DFT results

According to r2SCAN, Y4RhGa12 (Im-3m) has a B$_0$ of 89 GPa.
According to r2SCAN, Zr5Si4 (P63/mcm) has a B$_0$ of 135 GPa.
At the r2SCAN level, Ti$_2$CuIn (I4/mmm) shows a B$_0$ of 117 GPa.
At the r2SCAN level, RhPdZn$_4$ (C2/m) shows a B$_0$ of 147 GPa.
At the r2SCAN level, ScRhSn$_2$ (Cmcm) shows a B$_0$ of 107 GPa.
At the r2SCAN level, TiNi5Zn4 (P4/mmm) shows a B$_0$ of 170 GPa.
At the r2SCAN level, Nb$_2$Fe$_3$Ru (P6$_3$/mmc) shows a B$_0$ of 188 GPa.
In the lab, La2O3 (P-3m1) shows a bulk modulus of 113 GPa (powder, high-pressure equation of state). At the r2SCAN level, A-lanthanum sesquioxide shows a B$_0$ of 122 GPa.
According to r2SCAN, Ta2CrFe (Fm-3m) has a B$_0$ of 232 GPa.
According to r2SCAN, YIn (Cmcm) has a B$_0$ of 61 GPa.
At the r2SCAN level, CaCuAg$_2$Al$_2$ (Cmmm) shows a B$_0$ of 83 GPa.
At the r2SCAN level, HfZrAg$_3$ (P4/nmm) shows a B$_0$ of 124 GPa.
According to r2SCAN, nickel bismuthide (Cmcm) has a B$_0$ of 97 GPa.
At the r2SCAN level, La$_5$Gd$_3$O$_{12}$ (P1) shows a B$_0$ of 127 GPa.
According to r2SCAN, V2Co3Al (Cmmm) has a B$_0$ of 202 GPa.
At the r2SCAN level, ZrTaW$_4$ (F$\bar{4}$3m) shows a B$_0$ of 248 GPa.
At the r2SCAN level, ScPt$_4$Zn$_3$ (I4/mmm) shows a B$_0$ of 185 GPa.
At the r2SCAN level, Sc$_3$MgO (Cm) shows a B$_0$ of 74 GPa.
According to r2SCAN, EuAl$_2$Si$_2$ (P$\bar{3}$m1) has a B$_0$ of 65 GPa.
At the r2SCAN level, Mg$_4$Rh$_3$Au (R$\bar{3}$m) shows a B$_0$ of 122 GPa.
At the r2SCAN+rVV10 level, Sr$_2$GeSb$_2$ (P2$_1$/c) shows a B$_0$ of 36 GPa.
At the r2SCAN level, CoFeN$_2$ (R3m) shows a B$_0$ of 135 GPa.
At the r2SCAN+rVV10 level, La3ScTe4 (Cmmm) shows a B$_0$ of 62 GPa.
At the r2SCAN level, LaNiRh (Imma) shows a B$_0$ of 129 GPa.